DFT results

HfY2O5 in P21/c, monoclinic by r2SCAN → electrons per atom (filled shells, Y 4d) 1.2, band centre from the valence band top (filled shells, Y 4d) -2.36 eV, electrons per atom (filled shells, Hf 5d) 1.8, band centre from the valence band top (filled shells, Hf 5d) -3.07 eV, electrons per atom (filled shells, O 2p) 4.9, band centre from the valence band top (filled shells, O 2p) -1.87 eV
thiospinel CuIr2S4 in Fd-3m by HSE06 → calculated band gap 0.00 eV; vs measured: CuIr2S4 (triclinic charge-ordered low-temperature phase, P-1): band gap 0.15 eV (single crystal, infrared reflectance)